{"compound": "LaIr2", "space_group": "Fd-3m, No. 227", "method": "optB86b-vdW", "volume [Å³/atom]": 19.0, "observed": "volume = 18.92 Å³/atom (diffraction)"}
{"compound": "cubic BAs", "system": "ε_biax = +1.6% in the (111) plane", "method": "BLYP", "volume [Å³/atom]": 15.0, "observed": "unstrained BAs (F-43m): volume = 13.63 Å³/atom (diffraction)"}
{"compound": "wurtzite ZnO", "method": "GGA-PBE", "volume [Å³/atom]": 12.4, "observed": "volume = 11.90 Å³/atom (293 K, diffraction)"}
{"compound": "TaNi2Ga", "space_group": "Fm-3m", "method": "LDA", "volume [Å³/atom]": 12.5, "observed": "volume = 13.05 Å³/atom (diffraction)"}
{"compound": "CaF2", "space_group": "Fm-3m", "system": "at 8 GPa", "method": "r²SCAN", "volume [Å³/atom]": 12.5, "observed": "CaF2 (Fm-3m) at ambient pressure: volume = 13.59 Å³/atom (diffraction)"}
{"compound": "TiAl3-type NbGa3", "method": "optB88-vdW", "volume [Å³/atom]": 16.4, "observed": "volume = 15.65 Å³/atom (293 K, diffraction)"}
{"compound": "sphalerite ZnSe", "system": "ε_biax = +2% in the (001) plane", "method": "PET-OMat-S+D3(BJ) (machine-learned potential)", "volume [Å³/atom]": 23.0, "observed": "unstrained ZnSe (F-43m): volume = 22.76 Å³/atom (diffraction)"}
{"compound": "rock-salt SnSe", "space_group": "Fm-3m, No. 225", "method": "GGA-PBEsol", "volume [Å³/atom]": 26.2, "observed": "volume = 27.27 Å³/atom (diffraction)"}
{"compound": "zinc-blende AlP", "space_group": "F-43m, No. 216", "system": "uniaxially strained by +2% along [001]", "method": "GGA-PBEsol", "volume [Å³/atom]": 20.6}
{"compound": "Ti2RuMo", "space_group": "P4/mmm, No. 123", "method": "GGA-PBEsol", "volume [Å³/atom]": 14.7}
{"compound": "GaAl2P2As", "space_group": "P3m1, No. 156", "system": "ε_biax = +3% in the (0001) plane", "method": "GGA-PBEsol", "volume [Å³/atom]": 22.1}
{"compound": "rock-salt NbC", "space_group": "Fm-3m", "method": "SCAN", "volume [Å³/atom]": 11.2, "observed": "volume = 11.16 Å³/atom (diffraction)"}
{"compound": "B2 RuAl", "method": "r²SCAN", "volume [Å³/atom]": 13.3, "observed": "volume = 13.39 Å³/atom (diffraction)"}
{"compound": "ZrTiN2", "space_group": "P4/mmm, No. 123", "system": "m/n superlattice, m = 1, n = 1", "method": "MACE-MPA-0 (machine-learned potential)", "volume [Å³/atom]": 11.1}
{"compound": "D022 TaAl3", "system": "at p = 6 GPa", "method": "r²SCAN", "volume [Å³/atom]": 15.0, "observed": "TaAl3 (I4/mmm) at ambient pressure: volume = 15.75 Å³/atom (293 K, diffraction)"}
{"compound": "YScGaN3", "space_group": "P3m1, No. 156", "method": "GGA-PBEsol", "volume [Å³/atom]": 11.6}